* Hf4ZrTi3O4 in Cm, +1.6% biaxial strain in the (010) plane: DFT-HSE06 calculated band gap 0.0 eV
* CdI2-type palladium ditelluride, -1.5% biaxial strain in the (10-10) plane: MGGAC D(E) averaged from about 0.2 eV below to about 0.2 eV above E$_F$ 0.455 states/eV per atom, average band velocity magnitude at E$_F$ 6.227 10⁵ m/s
* ZrTa5C4 in P3m1: SCAN (remark: doubtful: it includes the strain energy of another functional's geometry) enthalpy of formation -0.4 eV atom⁻¹
* Na2ZnSiSe4 in I-4: DFT-PBEsol directional harmonic mean hole mass ⟨1/m$_h$*⟩⁻¹ 0.497 m_0
* Cu$_2$C$_2$N$_2$SeS in P3m1: r2SCAN50 strong-absorption onset (α = 10 μm⁻¹) 6.607 eV, R(589 nm) 9.623 %, 589 nm refractive index 1.899, extinction coefficient at 589 nm 0.000, 193 nm refractive index 2.589, extinction coefficient at 193 nm 0.060
* Mg$_2$SiTe$_4$ in I$\bar{4}$2m: DFT-PBEsol (remark: doubtful) directional harmonic mean hole mass ⟨1/m$_h$*⟩⁻¹ 0.578 m_0
* PbSnIn$_2$Ag$_8$Sb$_4$ in Cmmm: DFT-r2SCAN (remark: doubtful) D(E) averaged from about 0.4 eV below to about 0.4 eV above E$_F$ 0.338 states/eV per atom
* Pb$_4$P$_5$N$_3$ in R3: DFT-PBEsol enthalpy of formation 0.2 eV atom⁻¹
* Ir$_4$TiGe$_3$ in I4/mmm: DFT-PBEsol (remark: without LO-TO splitting) maximum zone-center phonon frequency (no LO-TO splitting) 249 cm⁻¹
* hexagonal tantalum diboride, +1.5% biaxial strain in the (10-10) plane: DFT-r2SCAN unit cell dimension c 3.358 Å, ρ 12.01 g/cm3, average distance from each atom to its closest neighbor 1.993 Å, smallest first-neighbour distance of tantalum 2.441 Å, d$_{max}$ from Ta to its first coordination shell 2.463 Å, strain perpendicular to the (10$\bar{1}$0) plane -0.850 %; vs observed: unstrained TaB2 (P6/mmm): a = 3.098, c = 3.227 Å, density = 12.38 g/cm³
* LaSrO$_4$ in C2/m, C2/m order with 54% unlike pairs: DFT-r2SCAN D(E) averaged from about 0.4 eV below to about 0.4 eV above E$_F$ 0.902 states/eV per atom, total energy with respect to the Cm-ordered phase -11.62 meV atom⁻¹
* SnTi$_2$N in P6$_3$/mmc, +2% biaxial strain in the (0001) plane, other dimensions held: N12 D(E) averaged from about 0.2 eV below to about 0.2 eV above E$_F$ 0.705 states/eV per atom, strain-induced change in total energy 10.96 meV atom⁻¹, average in-plane stress (σ$_{xx}$ + σ$_{yy}$)/2 (tensile > 0) 6.536 GPa